{"compound": "cubic AgCu2In", "space_group": "F-43m", "method": "MACE-MPA-0 (machine-learned potential)", "volume [Å³ per atom]": 16}
{"compound": "InGaSSe", "space_group": "P3m1", "system": "+1.2% biaxial strain in the (0001) plane", "method": "PBE+D3(BJ)", "volume [Å³ per atom]": 26}
{"compound": "Ta5NbN6", "space_group": "Imm2", "system": "+1.6% biaxial strain in the (001) plane", "method": "PET-OMat-S (machine-learned potential)", "volume [Å³ per atom]": 12}
{"compound": "otavite (CdCO3)", "space_group": "R-3c", "expt.": "volume 11.39 Å³/atom (diffraction)", "method": "DFT-LDA", "volume [Å³ per atom]": 11}
{"compound": "rhombohedral PbHgSSe", "space_group": "R3m", "system": "at 2 GPa", "method": "DFT-LDA", "volume [Å³ per atom]": 29}
{"compound": "trigonal germanium(IV) nitride", "space_group": "P31c", "system": "at 16 GPa", "method": "GGA-PBEsol", "volume [Å³ per atom]": 11}
{"compound": "MgSiP2", "space_group": "R-3m", "expt.": "MgSiP2 (I-42d): volume 20.65 Å³/atom (diffraction)", "method": "GGA-PBE", "volume [Å³ per atom]": 17}
{"compound": "trigonal ScGaN2", "space_group": "P3m1", "system": "at 3 GPa", "method": "PET-MAD-S 1.6 (machine-learned potential)", "volume [Å³ per atom]": 13}
{"compound": "tetragonal YMnGa", "space_group": "P4/nmm", "method": "GGA-PBEsol", "volume [Å³ per atom]": 19}
{"compound": "Na4BrCl3", "space_group": "Pm-3m", "method": "GGA-PBE", "volume [Å³ per atom]": 24}
{"compound": "monoclinic TiSnS2Se2", "space_group": "Pm", "method": "PBE+D3(BJ)", "volume [Å³ per atom]": 22}
{"compound": "orthorhombic La4N2O3", "space_group": "Pnnm", "method": "MACE-MPA-0+D3(BJ) (machine-learned potential)", "volume [Å³ per atom]": 17}
{"compound": "hexagonal SiSn", "space_group": "P63mc", "method": "PET-OMAD-S (machine-learned potential)", "volume [Å³ per atom]": 27}
{"compound": "orthorhombic GaAlNAs", "space_group": "Pmm2", "system": "-2% uniaxial strain parallel to [001]", "method": "PBE+D3(BJ)", "volume [Å³ per atom]": 16}
{"compound": "tetragonal Zr2CN", "space_group": "P4/mmm", "system": "under biaxial strain of -2.4% in the (001) plane", "method": "GGA-PBE", "volume [Å³ per atom]": 12}
{"compound": "Sc2Ni4Al3C3", "space_group": "Cmcm", "method": "GGA-PBE", "volume [Å³ per atom]": 12}
{"compound": "trigonal GeSi3", "space_group": "P3m1", "system": "under biaxial strain of +2.4% in the (0001) plane", "method": "PET-OMat-S (machine-learned potential)", "volume [Å³ per atom]": 22}
{"compound": "orthorhombic NaLi3H4", "space_group": "Pmmm", "system": "under biaxial strain of -0.75% in the (100) plane", "method": "SevenNet-0+D3(BJ) (machine-learned potential)", "volume [Å³ per atom]": 8}
{"compound": "cubic perovskite BZO", "expt.": "volume 14.73 Å³/atom (diffraction)", "method": "GGA-PBE", "volume [Å³ per atom]": 15}
{"compound": "Cu2InScO4", "space_group": "P-3m1", "method": "MACE-MPA-0+D3(BJ) (machine-learned potential)", "volume [Å³ per atom]": 13}
{"compound": "tetragonal zinc(II) oxide", "space_group": "P4/nmm", "expt.": "ZnO (P63mc): volume 11.80 Å³/atom (diffraction)", "method": "DFT-LDA", "volume [Å³ per atom]": 13}
{"compound": "trigonal Sn3SSe5", "space_group": "P3m1", "method": "rev-vdW-DF2", "volume [Å³ per atom]": 26}
{"compound": "tetragonal TmZrSb", "space_group": "I4/mmm", "method": "PET-OMat-S (machine-learned potential)", "volume [Å³ per atom]": 25}
{"compound": "orthorhombic Ni3Ag3Sn2", "space_group": "Amm2", "system": "under biaxial strain of -1% in the (001) plane", "method": "PET-OMat-S (machine-learned potential)", "volume [Å³ per atom]": 16}